Task: estimate the LDA result for CoPtBr6 (space group C2/m) (spins ferromagnetic).
Answer: maximum local spin moment 2.287 Bohr magnetons

Q: What does rVV10 give for ErSeI (space group Pmmn) (remark: not the ground state)?
A: The cell parameter along the b axis is 5.671 Å, the theoretical density is 5.968 g/cm^3 and the ⟨dNN⟩ is 2.917 Å.

Task: estimate the BEEF-vdW result for Cu2HgSnS2Se2 (space group P1) (under 4 GPa pressure).
Answer: reflectance at 589 nm 31.15 %, refractive index at 589 nm 3.138, 589 nm extinction coefficient 1.052, refractive index at 193 nm 2.031 and 193 nm extinction coefficient 1.760

Task: estimate the HSE06 result for RbKZnSe (space group F-43m) (on the lattice of RbKZnTe).
Answer: computed direct gap Eg,dir 2.255 eV

Task: estimate the PET-MAD-S 1.6 (machine-learned potential) result for Hf3SnC2 (space group P6_3/mmc).
Answer: second-order elastic constant C44 116.0 GPa, Poisson's ratio (Voigt–Reuss–Hill average) 0.197, longitudinal wave speed cL in a polycrystal 4.910 km/s, aggregate shear-wave velocity VS 3.016 km/s and elastic-constant Debye temperature TD 395.9 K

Task: estimate the HSE06 result for Sn2GeSe3 (space group C2/c).
Answer: computed bandgap 0.00 eV

Task: estimate the AM05 result for SrPdNiSi5 (space group Imm2) (on the lattice of SrPdNiGa5).
Answer: DOS within ~0.2 eV of EF 0.363 states/eV per atom

Q: What does LDA give for YCu2GeP (space group I4mm) (remark: doubtful: it includes the strain energy of another functional's geometry)?
A: The E_form is -0.62 eV atom⁻¹.

Task: estimate the r2SCAN+D4 result for C5H4O3 (space group P2_1/c).
Answer: mean atomic volume 9.6 Å³ per atom
In the lab, it shows a volume of 9.97 Å³/atom (120 K, diffraction).

Task: estimate the HISS result for Nb2Ti3Mo4 (space group P-3m1).
Answer: DOS within ~0.2 eV of EF 0.745 states/eV per atom

Task: estimate the HSE06 result for BaGa2In2O7 (space group R32).
Answer: mean atomic volume 20.1 Å³ per atom

Q: What does HSE06 give for IrPt (space group I41/amd)?
A: The E_form is 0.07 eV atom⁻¹.

Task: estimate the r2SCAN result for palmierite-type Ba3Nb2O8 (space group R-3m) (+0.5% biaxial strain in the (0001) plane).
Answer: electron effective mass m* 0.45 m₀

Task: estimate the r2SCAN result for HfNb4 (space group C2/m).
Answer: B0 157 GPa

Task: estimate the HSE06 result for LuScH4F2 (space group I4/mmm).
Answer: electron effective mass m* 0.80 m₀

Task: estimate the r2SCAN+rVV10 result for HgInBr4 (space group P-1).
Answer: direction-averaged hole mass mh (harmonic mean) 1.184 m₀

Q: What does PBEsol give for FePd2Cu (space group I4/mmm) (spins parallel)?
A: The maximum local spin moment is 3.152 Bohr magnetons, the DOS within ~0.4 eV of EF is 0.589 states/eV per atom and the spin polarization near EF is -50.43 %.

Q: What does LDA+U give for C14H14Cl2N2OZn (space group P-1) (at 3 GPa) (remark: doubtful)?
A: The direction-averaged hole mass mh (harmonic mean) is 1.782 m₀.

Q: What does mBJ give for CsYbO2 (space group R-3m) (remark: 4f levels left out)?
A: The direction-averaged hole mass mh (harmonic mean) is 1.323 m₀.

Task: estimate the r2SCAN+D3(BJ) result for Zr3S2Se2Te2 (space group P-3m1).
Answer: mean atomic volume 26.3 Å³ per atom

Q: What does r2SCAN give for Co4In3Ni3 (space group P3m1)?
A: The theoretical density is 8.374 g/cm^3, the ⟨dNN⟩ is 2.522 Å, the cell length a is 2.802 Å, the cell length c is 22.06 Å and the average of the 12 shortest interatomic distances from the In site is 2.994 Å.

Task: estimate the HSE06 result for Al5GaP5As (space group Pmm2) (under +4.5% shear between [001] and [010]).
Answer: ⟨dNN⟩ 2.362 Å, shortest Ga–X distance (X in the first shell) 2.357 Å and longest Ga bond length in the first coordination shell 2.400 Å

Task: estimate the r2SCAN+D3(BJ) result for Au2GeO3 (space group P2_1/m) (remark: doubtful: it includes the strain energy of another functional's geometry).
Answer: E_form -0.71 eV atom⁻¹

Task: estimate the r2SCAN+rVV10 result for Ta4CoFe3 (space group P4/mmm).
Answer: E_form -0.09 eV atom⁻¹

Q: What does r2SCAN+D3(BJ)-ATM give for C10Br8N2 (space group P2_1/c) (under 2 GPa pressure) (remark: doubtful)?
A: The direction-averaged hole mass mh (harmonic mean) is 2.626 m₀.

Task: estimate the LDA result for Mo3S4Te2 (space group P3m1).
Answer: computed bandgap 0.00 eV

Q: What does revTPSS give for Fe6GaSn (space group P-6m2)?
A: The net magnetization is 1.72 μ_B/atom.

Task: estimate the WC result for SrLaSn4 (space group P2/m) (remark: without LO-TO splitting).
Answer: highest Γ-point phonon frequency 149 cm^-1

Task: estimate the PBEsol result for Rb3NbO8 (space group I-42m).
Answer: Voigt–Reuss–Hill shear modulus 14.26 GPa, Hill-averaged Young's modulus 37.18 GPa, second-order elastic constant C11 73.89 GPa, second-order elastic constant C12 23.58 GPa and second-order elastic constant C13 15.21 GPa

Task: estimate the SevenNet-l3i5 (machine-learned potential) result for ScGaBr6 (space group Fm-3m) (remark: without LO-TO splitting).
Answer: highest Γ-point phonon frequency 203 cm^-1

Task: estimate the WC result for PbTe (space group P6_3/mmc).
Answer: electron effective mass m* 0.15 m₀
Experiment gives PbTe (Fm-3m) an electron mass of 0.22 m_e (300 K).

Q: What does PBEsol give for NaNbWO6 (space group P-42_1m) (remark: doubtful)?
A: The electron effective mass m* is 0.85 m₀.